First-principles data

Compound, Space group, Theory, Volume [Å³/atom], experiment
WO2, Pnma, DFT (PBEsol), 11.9, WO2 (P21/c): volume = 11.09 Å³/atom (diffraction)